Computed values

According to HSE, SbNbO4 (space group Cmc21) has a lowest optical phonon at the zone centre (negative if imaginary) of 69.20 cm⁻¹. At the PBEsol+D3 level, Cs2TeCl4I2 (space group I4/mmm, tetragonal) shows a calculated band gap of 1.48 eV. At the MACE-MPA-0 (machine-learned potential) level, low-pressure Mg3BN3 shows a formation energy of -0.93 eV per atom. According to HSE, LaNiZn (space group P4/nmm) (on the lattice of LaNiAl) has a density of states within about 0.2 eV of the Fermi level of 0.920 states/eV per atom. At the SevenNet-0 (machine-learned potential) level, K2FCl (space group R-3m) shows a bulk modulus of 20 GPa. At the HSE level, LaAuO3 (space group Ama2, orthorhombic) shows a calculated band gap of 3.47 eV. According to optB86b-vdW, AlNbMo4 (space group P-3m1, trigonal) has a density of states within about 0.2 eV of the Fermi level of 0.828 states/eV per atom. At the PET-OMat-S (machine-learned potential) level, ScGe2TaO8 (space group I-4m2, tetragonal) shows a bulk modulus of 197 GPa. According to r²SCAN, MgTiCu4 (space group F-43m, cubic) has an electron-phonon coupling constant λ of 0.209 and an electrons' mean free path at 300 K of 8.212 nm. At the PET-MAD-S 1.6 (machine-learned potential) level, ScZrN2 (space group R-3m, rhombohedral) shows a volume of 11.7 Å³ per atom. At the GGA-PBEsol level, BaPd2Au4 (space group I4/mmm, tetragonal) shows a bulk modulus of 120 GPa. According to r²SCAN, Fe2Si (space group P-3m1) (remark: doubtful; without LO-TO splitting) has a highest zone-center phonon frequency of 376 cm⁻¹. According to r²SCAN, Li2CdPbBr6 (space group R3, rhombohedral) (remark: doubtful) has a mean electron effective mass of 1.10 electron masses. According to DFT-LDA, TaWAl (space group Fmm2, orthorhombic) has a density of states within about 0.2 eV of the Fermi level of 0.456 states/eV per atom. According to HSE03, MAX-phase Nb2GeC has a volume of 14.2 Å³ per atom. At the r2SCAN+D3(BJ) level, Bi3SbSe2Te4 (space group R3m) (-0.75% uniaxial strain along [1-100]) (remark: without LO-TO splitting) shows a highest zone-center phonon frequency of 176 cm⁻¹. At the Stillinger-Weber (force field) level, Hg3S2Se (space group Imm2, orthorhombic) (on the lattice of Cd3S2Se) shows a lowest optical phonon at the zone centre (negative if imaginary) of 59.67 cm⁻¹. According to HSE, Ti3NbAl2C2 (space group P3m1, trigonal) has a volume of 13.8 Å³ per atom. According to WC, SiC (space group P3m1, trigonal) (+3% biaxial strain in the (11-20) plane) has a lowest optical phonon at the zone centre (negative if imaginary) of 160.1 cm⁻¹. At the PET-OMAD-S (machine-learned potential) level, ordered SnSe0.5S1.5 (space group R-3m, rhombohedral) shows a formation energy of -0.41 eV per atom. At the r2SCAN+rVV10 level, ZrNiAuAl (space group P-3m1, trigonal) shows a volume of 16.4 Å³ per atom. According to PET-OMat-S (machine-learned potential), RhCu7 (space group Fm-3m, cubic) has a lowest optical phonon at the zone centre (negative if imaginary) of 100.8 cm⁻¹. According to LC-ωPBE, Al4SiC4 (space group P63mc, hexagonal) (+2.25% uniaxial strain along [11-20], other dimensions held) has a calculated smallest direct gap of 7.515 eV. When unstrained Al4SiC4 (hexagonal wurtzite-type Al4SiC4, P63mc) is measured, the smallest direct gap is 3.2 eV (phase modulated spectroscopic ellipsometry). According to BEEF-vdW, RhIn2 (space group P4/mmm, tetragonal) (on the lattice of CoIn2) (remark: without LO-TO splitting) has a highest zone-center phonon frequency of 241 cm⁻¹.